MgCd2SnO4 (Imm2, orthorhombic) by r2SCAN+rVV10 => onset of strong absorption (10 per μm) 1.676 eV, reflectance at 589 nm 26.66 %, refractive index at 589 nm 2.179, extinction coefficient at 589 nm 1.334, refractive index at 193 nm 1.589, extinction coefficient at 193 nm 1.078
CaLaGaSn (Amm2, orthorhombic) by r2SCAN+SOC => formation energy -0.76 eV per atom
MnFeGe (Pmmn), +1.6% biaxial strain in the (001) plane by MACE-MPA-0 (machine-learned potential) => energy relative to the unstrained cell 5.066 meV/atom, mean in-plane stress, positive in tension 3.690 GPa
lanthanum(III) fluoride (P6_3/mmc, hexagonal) by QSGW => onset of strong absorption (10 per μm) 13.11 eV, reflectance at 589 nm 4.394 %, refractive index at 589 nm 1.530, extinction coefficient at 589 nm 0.000, refractive index at 193 nm 1.581, extinction coefficient at 193 nm 0.000 [observed: LaF3 (P-3c1): refractive index 1.639 (single crystal, at 325 nm, 300 K)]
Sb2TeSe2 (C2/m, monoclinic) by HSE06+D3(BJ) => calculated smallest direct gap 0.324 eV
HgTi2C (R-3m, rhombohedral) by r²SCAN => volume 14.8 Å³ per atom
LaNiO2 (R-3m) by GGA-PBEsol => net magnetic moment 0.25 μB per atom
Bi6O8S (R-3, rhombohedral) by LDA (remark: doubtful: it includes the strain energy of another functional's geometry) => formation energy -1.40 eV per atom
Pt5Au (P4/mmm, tetragonal) by r²SCAN => formation energy 0.02 eV per atom
AuCoO2 (P63/mmc), -0.75% uniaxial strain along [0001] by GGA-PBEsol (remark: doubtful: the gap is so narrow that the bands may be crossed or inverted) => calculated smallest direct gap 0.606 eV
ordered PbS0.2Se0.8 (I4/m, tetragonal) by mTASK => mean electron effective mass 0.18 electron masses
BeZnO2 (I-42d) by LDA => volume 8.6 Å³ per atom
CsFeF6 (R-3, rhombohedral) by HSE => mean electron effective mass 2.58 electron masses
C8H14O4 (P1, triclinic), at p = 0.5 GPa by PBEsol+D3 (remark: doubtful) => hole mass (harmonic mean over directions) 4.000 m_e
Hf2TeOH2Br2 (Pm, monoclinic) by HSE06+D3 => density 7.131 g/cm³, mean distance to the nearest neighbour 2.267 Å, lattice constant a 5.944 Å, lattice constant b 3.486 Å, lattice constant c 7.617 Å, β of the conventional cell 102.3 °
Co2HfGe2 (I4/mmm, tetragonal) by r²SCAN => formation energy -0.36 eV per atom
WNi7 (Fm-3m), +2.4% uniaxial strain along [111] by HSE => density of states within about 0.2 eV of the Fermi level 0.300 states/eV per atom, spin polarisation near the Fermi level -51.24 %
CH6N4O4 (P21/c), at 4 GPa by HSE06+D3 => calculated band gap 3.50 eV
LuZrNO2 (Imma, orthorhombic) by r²SCAN => volume 13.0 Å³ per atom
indium(II) telluride (Fm-3m, cubic), -2% [110] uniaxial strain by r²SCAN => density 6.699 g/cm³, mean distance to the nearest neighbour 3.096 Å, shortest distance from Te to its first shell of neighbours 3.096 Å, longest distance from Te to its first shell of neighbours 3.136 Å, mean transverse strain 0.679 % [observed: unstrained InTe (I4/mcm): density 6.29 g/cm³ (298 K)]
KAgCdS2 (P2/c, monoclinic) by OFR2 => hole mass (harmonic mean over directions) 1.060 m_e
PtNb2S6 (P-1, triclinic), atomic ordering with P-1 symmetry by r2SCAN+D3(BJ) (remark: doubtful: the cell's symmetry or starting geometry may have kept it from a lower structure) => formation energy -0.94 eV per atom
Zr2Zn3Al3 (Pmmm, orthorhombic), (100) in-plane biaxial strain of +1.5% by revTPSS => density of states within about 0.2 eV of the Fermi level 0.305 states/eV per atom
γ-glycine (C2H5NO2), at p = 1 GPa by rVV10 => mean electron effective mass 2.24 electron masses
Mn2Fe3Co2 (I4mm, tetragonal) by PET-OMat-S (machine-learned potential) => bulk modulus 119 GPa
Li2AgAsSeS3 (Cm, monoclinic) by GGA-PBEsol => formation energy -0.55 eV per atom
Mn3Sn (Pm-3n) by BEEF-vdW (remark: not the ground state) => density of states within about 0.2 eV of the Fermi level 0.870 states/eV per atom, spin polarisation near the Fermi level -44.80 %, largest spin moment on one atom 3.416 μB, energy relative to the P63/mmc structure 77.82 meV/atom [observed: Mn3Sn (P63/mmc): ordered moment 3 μB (for Mn, by neutron diffraction)]
GaBN2 (P-4m2, tetragonal) by GGA-PBEsol => transverse speed of sound in a polycrystal 5.769 km/s, elastic Debye temperature 936.7 K
chalcopyrite silver gallium disulfide (I-42d, tetragonal), +1% [100] uniaxial strain by MACE-MPA-0+D3(BJ) (machine-learned potential) => volume 21.3 Å³ per atom [observed: unstrained AgGaS2 (I-42d): volume 21.30 Å³/atom (diffraction)]
K2LiMnH6 (P-3m1, trigonal) by GGA-PBEsol => volume 13.2 Å³ per atom
tricalcium dinitride (P6_3/mmc, hexagonal) by HSE => lattice constant a 3.985 Å, lattice constant c 13.85 Å, density 2.584 g/cm³, mean distance to the nearest neighbour 2.377 Å [observed: Ca3N2 (β, pseudohexagonal): density 2.67 g/cm³ (theoretical (X-ray) density)]
MnPd4 (P-1, triclinic) by r²SCAN => calculated band gap 0.00 eV